Simulation summary

NaBaPbNbO6 (F-43m); DFT-PBEsol; calculated Eg^dir 1.521 eV
double perovskite Ba2MnWO6 (Fm-3m); DFT-PBEsol (remark: not the ground state); Hill shear modulus 59.54 GPa; Hill Young's modulus EH 153.6 GPa; single-crystal elastic constant C11 178.2 GPa; single-crystal elastic constant C12 93.67 GPa; single-crystal elastic constant C44 74.90 GPa; max. atomic spin moment ms 4.365 Bohr magnetons; vs observed: ordered moment = 4.5 μB (for Mn, give or take 0.1, at 2 K, by neutron diffraction, on a powder)
KBaBi (P-62m); MS2; calculated Eg^dir 0.439 eV
silver(I) hexafluoroantimonate (AgSbF6) (Fm-3m); SevenNet-l3i5 (machine-learned potential); E_form -2.09 eV atom⁻¹
RuCuAl4 (C2/m); BEEF-vdW; E_form -0.37 eV atom⁻¹
HfSnS4 (C2/m); rev-vdW-DF2 (remark: doubtful: the gap is so narrow that the bands may be crossed or inverted); calculated band gap Eg 0.08 eV
K2SrZn2S4 (C2/m); GW (G0W0@PBE); calculated band gap Eg 3.59 eV
WReS2Te2 (Cm), under an applied pressure of 4 GPa; r²SCAN+D3(BJ); average volume per atom 20.1 Å^3/atom
hexagonal tungsten monocarbide (P-6m2); DFT-PBEsol; density of states within about 0.2 eV of the Fermi energy 0.146 states/eV per atom; Hill shear modulus 296.8 GPa; Hill Young's modulus EH 717.4 GPa; single-crystal elastic constant C11 738.6 GPa; single-crystal elastic constant C12 243.3 GPa; single-crystal elastic constant C13 189.6 GPa; vs observed: shear modulus = 280 GPa, Young's modulus = 696 GPa (simple hexagonal), C11 = 720 GPa (single crystal), C12 = 254 GPa (single crystal), C13 = 267 GPa (single crystal)
SrPb2Sb2 (R-3m); MACE-MPA-0 (machine-learned potential); E_form -0.41 eV atom⁻¹
AgScF4 (P4/mmm); DFT (LDA) (remark: doubtful); directional harmonic mean hole mass ⟨1/mh*⟩⁻¹ 4.120 m0
BaPt (P63/mmc); DFT-PBEsol; single-crystal elastic constant C44 16.48 GPa; Poisson's ratio (Voigt–Reuss–Hill average) 0.346; longitudinal acoustic velocity (polycrystalline average) 2.984 km s⁻¹; aggregate shear-wave velocity VS 1.450 km s⁻¹; Debye temperature (elastic) 157.4 K